First-principles data

Y3Co2Ga (P4/mmm, No. 123) was studied in r2SCAN meta-GGA, where its wavenumber of the lowest-lying optical phonon at the Brillouin zone centre (negative if imaginary) equals 76.64 cm-1.
rock-salt VC (Fm-3m) (+3.38% shear strain between [110] and [001]) was studied in r2SCAN meta-GGA, where its density of states N(E) averaged over approximately E_F ± 0.2 eV equals 0.543 states/eV per atom, its mean Fermi velocity ⟨v_F⟩ equals 4.841 10⁵ m/s, its elastic strain energy equals 6.655 meV atom⁻¹ and its σ_shear equals 7.110 GPa.
Within LDA (VWN), Ni2AlGa (P4/mmm, No. 123) (fixed Pd2AlGa cell) is found to have a net spin moment of 0.00 Bohr magnetons per atom.
Within HSE06 hybrid DFT, RbK2TeH (P4/mmm, No. 123) is found to have a V/N of 32.6 Å^3/atom.
Within GW (G0W0@r²SCAN), ScInAl2N4 (C2/m, No. 12) (-0.8% (100) biaxial strain) is found to have a calculated energy gap of 3.33 eV.
Li2HgSiSe2Te2 (Fmm2, No. 42) was studied in r2SCAN meta-GGA, where its wavenumber of the lowest-lying optical phonon at the Brillouin zone centre (negative if imaginary) equals 20.81 cm-1.
Within r²SCAN+D3(BJ), Mg2AgInSe4 (I-42m, No. 121) (remark: doubtful: it includes the strain energy of another functional's geometry) is found to have a formation energy per atom of -0.98 eV/atom.
Sc3CoIn2 (P4/mmm, No. 123) (+1.2% (110) biaxial strain) was studied in r2SCAN meta-GGA (remark: doubtful), where its degree of spin polarisation around E_F equals 8.15 %.
Within DD-r²SCANH, NaAl2S3I (Cm) (-2.25% biaxial strain in the (001) plane, other dimensions held) is found to have a calculated energy gap of 4.55 eV.
Within HSE06 hybrid DFT, SrPbWO6 (P312, No. 149) is found to have a calculated energy gap of 2.82 eV.
Within DFT-LDA, Zn2SSe (I-42d, No. 122) (+0.5% (110) biaxial strain) is found to have a calculated E_g^dir of 1.350 eV.
GaAl2N3 (I-4m2, No. 119) ([100] axis strained by +2.4%, remaining dimensions unchanged) was studied in HSE06+BSE, where its real part of the complex refractive index at 589 nm with excitonic effects equals 2.304. Experimentally, GaAl2N3 (alloy, P63mc) has a refractive index of 2.174 (film, in the basal plane, prism coupling at 632.8 nm).